DFT results

Calculations on InNb6Si (Pm-3, No. 200) with MACE-MPA-0 (machine-learned potential) yield a bulk modulus of 144 GPa.
Calculations on GaBP2 (P-3m1) with optB88-vdW yield a density of states within about 0.2 eV of the Fermi energy of 0.308 states/eV per atom.
With rSCAN, we obtain for Cd2F6Zn (P-3m1, No. 164) (remark: doubtful) a mh* (harmonic average over directions) of 3.906 m_0.
Calculations on NbGe (Fm-3m) with DFT (PBE) (remark: without LO-TO splitting) yield an ω_max(Γ) of 254 cm⁻¹.
Calculations on Ge3Si5Ti8 (P2/m, No. 10) (biaxially strained by +4.5% in the (001) plane) with r2SCAN meta-GGA yield a density of states within about 0.4 eV of the Fermi energy of 0.528 states/eV per atom.
Calculations on SiSn (Amm2, No. 38) with DFT (PBE) (remark: doubtful) yield a density of states within about 0.2 eV of the Fermi energy of 0.097 states/eV per atom.
With PET-OMat-S (machine-learned potential), we obtain for In4PAs3 (I-42m) a GH of 27.20 GPa, an aggregate Young's modulus Y (VRH) of 69.09 GPa, a highest phonon frequency at q = 0 for the cell used in the calculation of 293.9 cm⁻¹, an energy relative to the ordered P-4m2 structure of -0.763 meV/atom, a Poisson's ratio (Voigt–Reuss–Hill average) of 0.270 and a HV (empirical estimate) of 4.107 GPa.
Experimentally, unstrained MgS (Fm-3m) has a highest zone-centre phonon of 240 cm⁻¹ (infrared spectroscopy). With DFT-LDA, we obtain for rock-salt MgS (biaxially strained by +1% in the (001) plane) (remark: without LO-TO splitting) an ω_max(Γ) of 269 cm⁻¹.